| compound | space group | functional | result | measured |
|---|---|---|---|---|
| CsMn2InBr6 | C2/c | r²SCAN+U+rVV10 | magnetic moment 0.0 μB/atom | - |
| triclinic C₁₅H₁₁NO₂S₆ | No. 2 | r²SCAN+rVV10 shifted to the HSE06 gap | computed onset above band gap 0.05 eV; onset of direct absorption at 10 per μm 3.21 eV; direct absorption at 589 nm 0.00 per μm; efficiency of an ideal solar cell 0.5 μm thick by direct absorption 9.9 % | - |
| monoclinic C₃₄H₂₀ | No. 5 | r²SCAN+SOC | valence spin splitting 0.00 meV; conduction spin splitting 0.00 meV | - |
| Li3La2CeS6 | C2/m | r2SCAN | electrons per atom (filled shells, S 3p) 4.8; band centre from the valence band top (filled shells, S 3p) -3.18 eV | - |
| monoclinic RbVF₄·2H₂O | No. 15 | r²SCAN+U | volume 12 Å³/atom | volume = 11.90 Å³/atom (diffraction) |
| monoclinic K₃Na₂TlBr₆ | No. 12 | r²SCAN+rVV10 shifted to the HSE06 gap | refractive index at long wavelengths 1.75; electronic permittivity 3.05; refractive index at 589 nm 1.79; birefringence at long wavelengths 0.018; birefringence at 589 nm 0.020; Abbe number 27 | - |
| K2O2 | Immm | r2SCAN | nearest neighbours (O–O) 1.51 Å; nearest neighbours (K–O) 2.67 Å | - |
| hexagonal AlRhO₂ | No. 194 | r2SCAN | absorption of a small sphere in water (400 to 700 nm) 31 μm²/μm³; absorption of a small sphere in water (700 to 1350 nm) 1.5 μm²/μm³ | - |